ZrSe3 in P21/m | r2SCAN+rVV10 | a: 5.436 Å | b lattice parameter: 3.762 Å | c-axis length: 9.491 Å | lattice angle β of the conventional cell: 97.56 °; vs observed: a = 5.415, b = 3.753, c = 9.473 Å (295 K, powder X-ray diffraction, on the paper's own axes)
BaCrO4 in Pnma, V substituting for Cr, 1 in 8 | DFT-HSE06 | a: 9.111 Å | b lattice parameter: 5.624 Å | c-axis length: 7.367 Å | mean distance between the dopant and its 4 nearest neighbours: 1.704 Å | change in cell volume per atom: 0.815 %